DFT results

Q: What does r2SCAN give for LiBiS₂ (space group R3̄m)?
A: The total magnetic moment per atom is 0.00 μB/atom.

Task: estimate the r2SCAN+rVV10 result for MgGaAlSiN₄ (space group Pc).
Answer: shear modulus G 117 GPa and modulus of elasticity 293 GPa

Task: estimate the r2SCAN result for ThNiSn (space group P63mc) (temperature: 300).
Answer: r2SCAN BTE lattice thermal conductivity along c at room temperature 2.39 W m⁻¹ K⁻¹

Measurements on CuS (P63/mmc) find a plasma energy of 4.02 eV (nanostructure, Drude fit).
Q: What does r2SCAN, from the optical spectrum give for CuS (copper monosulfide) (space group F4̄3m)?
A: The plasma frequency ωp of the free electrons is 5.88 eV.

Task: estimate the Boltzmann equation in r2SCAN+rVV10, with Se's mass set to 32.1 result for MoSeS (space group P-3m1) (temperature: 300, mass of: Se, mass: 32.1).
Answer: share of κ_lat due to interband phonon tunnelling at room temperature (r2SCAN, Boltzmann equation, mass substitution on one element) 0.00 %, r2SCAN BTE 4ph share of heat-carrying phonon scattering at room temperature with mass substitution on one element 3.0 %, phonon mean free path at 50% cumulative lattice thermal conductivity at room temperature (BTE, r2SCAN, one element's mass changed) 136.5 nm, BTE-calculated LTC along the a axis at room temperature using r2SCAN with one element assigned a different mass 84.47 W m⁻¹ K⁻¹, κL along b at room temperature (r2SCAN, phonon BTE, modified mass for one element) 84.47 W m⁻¹ K⁻¹ and κph ∥ c (300 K, phonon BTE, DFT-r2SCAN, modified mass for one element) 2.03 W m⁻¹ K⁻¹

Task: estimate the r2SCAN result for NdCrOSeS (space group C2/m).
Answer: shear modulus G 59 GPa and modulus of elasticity 150 GPa

Task: estimate the r2SCAN result for the (100) face of ThCoBi (space group F4̄3m) (non-spin-polarized) (remark: may be polar).
Answer: specific surface energy 1.20 J/m²

Task: estimate the isotropic Eliashberg theory in PBEsol result for NiAlSi (space group F4̄3m).
Answer: superconducting transition temperature from isotropic Eliashberg theory 0.1 K

In experiments on YOF (R-3m), the band gap is 7.2 eV (powder).
Q: What does DD-RSH-CAM with spin-orbit coupling give for trigonal yttrium oxyfluoride?
A: The calculated bandgap energy is 8.53 eV.

Q: What does HSE06, of the electrons alone, at long wavelengths give for AgPa3N4S2 (space group I-4m2)?
A: The Δn is 0.214 and the refractive index n is 3.009.

Task: estimate the r2SCAN result for La₃Sm₉Sc₇Ga₉Al₃SbO₄₈ (space group R3).
Answer: heat of formation -3.25 eV per atom

Q: What does HSE06 give for LaMgIO₆ (space group P312)?
A: The heat of formation is -1.88 eV per atom.

Task: estimate the r2SCAN, for the best-conducting or the mean polarisation result for Sn₂WSe₂ (space group P6₃/mmc).
Answer: threshold energy for interband transitions to give ε″ = 1 (most conductive or averaged polarisation) 0.40 eV

Task: estimate the AMSET without the carriers' screening of phonons (r2SCAN's bands fitted to HSE06's, with spin-orbit coupling) result for HgP₂ (space group Pna2₁) (temperature: 600, bands: hse06, carriers: holes, doping: 19).
Answer: μp at 600 K from AMSET 26 cm² V⁻¹ s⁻¹, AMSET hole mobility along the second-best axis at 600 K 26 cm² V⁻¹ s⁻¹, fraction of hole scattering due to polar phonons in the pure crystal at 600 K 92 %, Fröhlich scattering rate for holes in the pristine material at 600 K 96.7 per ps, AMSET carrier mobility at a p-type doping level of 10¹⁹ cm⁻³ and T = 600 K 22 cm² V⁻¹ s⁻¹ and AMSET electrical conductivity at 600 K for a hole concentration of 10¹⁹ cm⁻³ 35 S/cm

Task: estimate the r2SCAN result for MgCoO2 (space group P3m1).
Answer: total magnetic moment per atom 0.00 μB/atom

Task: estimate the r2SCAN+rVV10 result for PrNdTe₂ (space group P4/mmm).
Answer: intermediate principal plasma energy normalized to the largest 1, solar absorptance αs (flat surface) 42 %, negative of the ratio of the real to the imaginary part of the permittivity at 800 nm 3.11, optical reflectivity at a wavelength of 800 nm 82 % and difference in %R between polarizations (λ = 800 nm) 0 points

Q: What does r2SCANh give for Zn₂MnF₆ (space group C2/m)?
A: The heat of formation is -2.74 eV per atom.

Q: What does HSE06, on the structure from r2SCAN give for MnSiN₂ (manganese silicon nitride) (space group Pna2₁)?
A: The ion-clamped dielectric constant is 5.11.

Q: What does r2SCAN give for the (001) surface of HfPd2Ag3 (space group P4/nmm)?
A: The specific surface energy is 1.10 J/m².

Q: What does HSE06 give for Lu2NiB3C3Bi (space group R3)?
A: The calculated bandgap energy is 0.40 eV.

Q: What does r2SCAN give for Ba₃ReN₄H (space group I4/mcm)?
A: The V/N is 18.3 Å^3/atom.

Task: estimate the r2SCAN result for Sc₂Rh₄O₉ (space group P3̄c1).
Answer: total magnetic moment per atom 0.00 μB/atom

Q: What does r2SCAN give for TaW₈ (space group I4/mmm)?
A: The total magnetic moment per atom is 0.00 μB/atom.

Q: What does r2SCAN give for NbOF₃ (niobium oxytrifluoride) (space group Cc)?
A: The volumetric mass density is 4.02 g/cm^3, the energy relative to competing phases is 40 meV/atom and the atomisation energy per atom is 5.60 eV per atom.

Q: What does a learned potential, harmonic, on a structure that the potential relaxed and DFT didn't give for Sr₂Tl (space group P6₃/mmc)?
A: The wavenumber of the lowest-lying q = 0 optical phonon computed with an ML potential (negative for an unstable mode) is 37 cm^-1, the highest zone-centre mode wavenumber from an ML force field neglecting LO/TO splitting is 129 cm^-1, the MLIP-predicted frequency of the softest cell-doubling mode (negative for an unstable mode) is -45 cm^-1, the imaginary soft-mode frequency from an ML potential (most negative value, 0 if none) is -45 cm^-1 and the highest phonon frequency from a machine-learned interatomic potential is 146 cm^-1.

Q: What does HSE06 give for delafossite AgScO2 (space group R-3m)?
A: The heat of formation is -2.39 eV per atom.

Task: estimate the r2SCAN+rVV10 result for PtSb₂Te₅ (space group P3̄m1).
Answer: calculated bandgap energy 0.00 eV

Task: estimate the Boltzmann equation in r2SCAN result for Ge₁₃Se₃ (space group Cmcm) (temperature: 300) (remark: without scattering by electrons).
Answer: κl,avg (300 K, phonon BTE, r2SCAN) 5.90 W m⁻¹ K⁻¹

Task: estimate the r2SCAN+rVV10 result for Ho₃AsSeS (space group Imm2) (remark: 4f moments left out).
Answer: total magnetic moment per atom 0.00 μB/atom

Q: What does r2SCAN give for MnRhZr₂Te₂ (space group P4̄m2)?
A: The ε∞ (r2SCAN) is 19.66.

Task: estimate the TASK result for Y₂S₃ (yttrium(III) sulfide) (space group Fddd).
Answer: calculated TASK band gap indirectness (E_dir − Eg) 0.09 eV

Task: estimate the r2SCAN+rVV10 result for C22H3 (space group P-1).
Answer: bulk modulus B0 143 GPa